Q: What does PBEsol give for TaCl₅ (tantalum pentachloride) in No. 12?
A: The lattice constant a is 19.301 Å, the lattice constant b is 18.197 Å, the lattice constant c is 6.081 Å and the cell angle β is 90.55 degrees.

Experiment gives GdPt2 (Fd-3m) a = 7.637 Å (MgCu2 type).
Q: What does vdW-DF3-opt2 give for C15 GdPt₂?
A: The lattice constant a is 7.674 Å.

In experiments on LaIr3 (R-3m), a = 5.32, c = 26.34 Å (rhombohedral PuNi3 type, hexagonal setting, diffraction).
Task: estimate the BLYP result for LaIr₃ in No. 166.
Answer: lattice constant a 5.510 Å and lattice constant c 27.192 Å

When Mn2ZnAs2 (P-3m1) is measured, a = 4.099, c = 6.572 Å (diffraction).
Q: What does PBEsol give for Mn₂ZnAs₂ in No. 164?
A: The lattice constant a is 3.836 Å and the lattice constant c is 6.555 Å.

In experiments on V2AlC (P63/mmc), a = 2.911, c = 13.101 Å (single crystal, single-crystal X-ray diffraction).
Q: What does r2SCAN+D4 give for 211 MAX phase vanadium aluminum carbide?
A: The lattice constant a is 2.878 Å and the lattice constant c is 13.080 Å.

When FeCO3 (R-3c) is measured, a = 4.692, c = 15.38 Å (siderite, single crystal, X-ray diffraction).
Task: estimate the vdW-DF3-opt2 result for siderite (iron carbonate).
Answer: lattice constant a 4.682 Å and lattice constant c 15.065 Å

In the lab, FeSi2 (Cmce) shows a = 9.877, b = 7.814, c = 7.83 Å (beta, orthorhombic, Cmce setting, powder XRD, on the paper's own axes).
Task: estimate the revTPSS result for beta-iron disilicide.
Answer: lattice constant a 9.729 Å, lattice constant b 7.701 Å and lattice constant c 7.734 Å

Experiment gives CdCr2O4 (Fd-3m) a = 8.567 Å (spinel).
Task: estimate the RPBE result for spinel cadmium chromite in No. 227.
Answer: lattice constant a 8.761 Å